Simulation summary

We ran r²SCAN on triclinic HfTi$_4$Mn [P$\bar{1}$, No. 2] and found that its volume is 17 Å³/atom.
When monoclinic Nb$_{10}$CoRh [C2/m, No. 12] is calculated with SevenNet-l3i5 (machine-learned potential), the volume is 18 Å³/atom.
We ran HSE on triclinic manganese thiochromite [P$\bar{1}$, No. 2] and found that its calculated band gap is 1.6 eV.
We ran SevenNet-0 (machine-learned potential) on YIn2AlN4 [Cmmm] and found that its lowest optical phonon at the zone centre (negative if imaginary) is -71.80 cm⁻¹.
We ran rVV10 on Cu2CrS4 [P-42m] (+2% biaxial strain in the (001) plane) and found that its volume is 21 Å³/atom.
When Mo3Ir [Pm-3n] (+1% uniaxial strain along [111]) is calculated with r²SCAN, the density of states within about 0.2 eV of the Fermi level is 1.043 states/eV per atom, the energy relative to the unstrained cell is 1.265 meV/atom and the uniaxial stress, positive in tension is 2.582 GPa.
We ran r²SCAN on rhombohedral CuAlSn$_2$O$_6$ [R3, No. 146] (at 8 GPa) and found that its lattice constant a is 5.204 Å, its lattice constant c is 13.35 Å, its density is 6.747 g/cm³ and its mean distance to the nearest neighbour is 1.944 Å.
We ran r2SCAN+rVV10 on rhombohedral boron nitride (-1.5% uniaxial strain along [11-20]) and found that its lattice constant a is 2.499 Å, its lattice constant c is 9.676 Å, its density is 2.385 g/cm³, its mean distance to the nearest neighbour is 1.432 Å, its shortest distance from B to its first shell of neighbours is 1.432 Å and its longest distance from B to its first shell of neighbours is 1.444 Å. As measured, unstrained BN (r-BN, R3m) has a = 2.504, c = 10.01 Å. As measured, unstrained BN (rhombohedral, R3m) has a density of 2.25 g/cm³.
When orthorhombic LaCuSnS$_3$ [Ama2, No. 40] is calculated with GGA-PBEsol, the density is 5.070 g/cm³, the mean distance to the nearest neighbour is 2.465 Å, the lattice constant a is 10.78 Å, the lattice constant b is 12.56 Å, the lattice constant c is 4.036 Å and the mean distance from the La site to its 6 nearest neighbours is 2.846 Å.
We ran r²SCAN on D022 vanadium trialuminide (-0.5% biaxial strain in the (110) plane) and found that its lowest optical phonon at the zone centre (negative if imaginary) is 232.3 cm⁻¹.
We ran LDA on Rb2ZrCl4Br2 [I4/m] and found that its calculated smallest direct gap is 3.004 eV. In experiments on Rb2ZrCl4Br2 (alloy, Fm-3m), the optical gap is 3.78 eV (optical band gap).
When tetragonal VZn$_3$Cu$_2$ [P4/mmm, No. 123] is calculated with HISS+SOC, the volume is 13 Å³/atom.
When lonsdaleite (carbon) is calculated with GGA-PBEsol, the volume is 6 Å³/atom. When it is measured, the volume is 5.56 Å³/atom (diffraction).
We ran PET-MAD-S 1.6 (machine-learned potential) on orthorhombic Na$_2$TiO$_3$ [Imm2, No. 44] and found that its lowest optical phonon at the zone centre (negative if imaginary) is 186.8 cm⁻¹, its mean lattice thermal conductivity at 300 K is 9.561 W/(m K) and its mean lattice thermal conductivity at 300 K with a single isotope of each element is 9.597 W/(m K).
We ran MACE-MPA-0 (machine-learned potential) on tetragonal MgSc$_2$Ti [P4/mmm, No. 123] (remark: doubtful: it relaxed to a cell whose proportions differ from the given one's by over 8%) and found that its bulk modulus is 57 GPa.
We ran r2SCAN+SOC on tetragonal TaVGe [P4/nmm, No. 129] and found that its formation energy is -0.4 eV/atom.
We ran r²SCAN on Ca4Zn [I4/m] and found that its density of states within about 0.2 eV of the Fermi level is 0.866 states/eV per atom.
We ran HSE on layered perovskite dirubidium manganese tetrafluoride and found that its volume is 18 Å³/atom.
We ran rMGGAC on orthorhombic Ga$_2$AlN$_2$P [Imm2, No. 44] (+0.8% biaxial strain in the (001) plane) (remark: doubtful: the run may have ended in a false, metastable or unconverged electronic or spin state) and found that its calculated smallest direct gap is 0.955 eV.
We ran RPA@r2SCAN on tetragonal ScZrIn [I4mm, No. 107] (remark: doubtful: it includes the strain energy of another functional's geometry) and found that its formation energy is -0.3 eV/atom.
When NaFeI4 [I-4] is calculated with GGA-PBEsol (remark: not the ground state), the magnetic moment is 0.8 μB/atom.
When orthorhombic CdHg$_4$S$_2$Se$_3$ [Imm2, No. 44] is calculated with r2SCAN+SOC (remark: doubtful: it includes the strain energy of another functional's geometry), the formation energy is -0.4 eV/atom.
When tetragonal AgCuAl$_2$Se$_4$ [I$\bar{4}$2m, No. 121] is calculated with HISS, the bulk modulus is 66 GPa.
When orthorhombic NbMoPtAl$_5$ [Pmm2, No. 25] is calculated with r²SCAN, the density of states within about 0.2 eV of the Fermi level is 0.404 states/eV per atom.